Task: estimate the GGA-PBEsol result for Ti₁₅Mo₆Al₇ in R3̄, no. 148.
Answer: bulk modulus 152 GPa

Q: What does r2SCAN meta-GGA give for Fe₂Co₃Si in P3̄m1, no. 164?
A: The bulk modulus is 213 GPa.

Q: What does r2SCAN meta-GGA give for CaB2O4 in P21/c?
A: The bulk modulus is 169 GPa.

Task: estimate the r2SCAN meta-GGA result for CrB-type MnB.
Answer: bulk modulus 252 GPa

Q: What does r2SCAN+U give for Zn11Fe2O14 in R3m?
A: The bulk modulus is 158 GPa.

Q: What does r2SCAN meta-GGA give for Ir₂MnGa in P4/mmm, no. 123?
A: The bulk modulus is 234 GPa.

Task: estimate the GGA-PBEsol result for ZrO2 in Pca21.
Answer: bulk modulus 208 GPa
As measured, ZrO2 (P21/c) has a bulk modulus of 187 GPa (single crystal, average of single-crystal elastic constants from Brillouin scattering).

Q: What does r2SCAN meta-GGA give for Ag₂SeO₄ in Fd3̄m, no. 227?
A: The bulk modulus is 91 GPa.

Q: What does r2SCAN+rVV10 give for Pb2InSbTe4 in R-3m?
A: The bulk modulus is 37 GPa.

Q: What does r2SCAN meta-GGA give for Zn₃MoO₆ in P31m, no. 157?
A: The bulk modulus is 48 GPa.

Task: estimate the r2SCAN meta-GGA result for HfNbFe4Sn2 in P4/mmm.
Answer: bulk modulus 139 GPa

Q: What does r2SCAN+U give for Ti₂O₃ in Fddd, no. 70?
A: The bulk modulus is 150 GPa.
In the lab, Ti2O3 (α-Al2O3 type, R-3c) shows a bulk modulus of 207.29 GPa (300 K, adiabatic, Hill average of single-crystal constants, ultrasonic pulse).

Q: What does r2SCAN meta-GGA give for LiFeAlH₆ in P312, no. 149?
A: The bulk modulus is 36 GPa.

Task: estimate the r2SCAN meta-GGA result for Mo₃MnFe₂NH₂ in Fd3̄m, no. 227.
Answer: bulk modulus 216 GPa

Task: estimate the r2SCAN meta-GGA result for Co₂Rh in Fd3̄m, no. 227.
Answer: bulk modulus 231 GPa

Task: estimate the r2SCAN meta-GGA result for RhSbTe in P2₁3, no. 198.
Answer: bulk modulus 113 GPa

Task: estimate the r2SCAN meta-GGA result for TlOsO3 in P63/mmc.
Answer: bulk modulus 117 GPa

Task: estimate the r2SCAN meta-GGA result for LuTaRu₄Sn₂ in P4/mmm, no. 123.
Answer: bulk modulus 208 GPa

Task: estimate the r2SCAN meta-GGA result for Na₄SnTe₄ in P4̄2₁c, no. 114.
Answer: bulk modulus 17 GPa

Q: What does r2SCAN meta-GGA give for Ni₉Ge in P4/mmm, no. 123?
A: The bulk modulus is 207 GPa.

Q: What does r2SCAN meta-GGA give for Fe₅NiRh₃Ga in Amm2, no. 38?
A: The bulk modulus is 196 GPa.

Q: What does r2SCAN meta-GGA give for half-Heusler ZrCoAs?
A: The bulk modulus is 163 GPa.

Task: estimate the r2SCAN meta-GGA result for Zn₂V₂O₇ in P1̄, no. 2.
Answer: bulk modulus 82 GPa
In the lab, Zn2V2O7 (C2/c) shows a bulk modulus of 58 GPa (powder, synchrotron XRD under pressure).

Task: estimate the r2SCAN meta-GGA result for Rh₃Ge₇ in Im3̄m, no. 229.
Answer: bulk modulus 140 GPa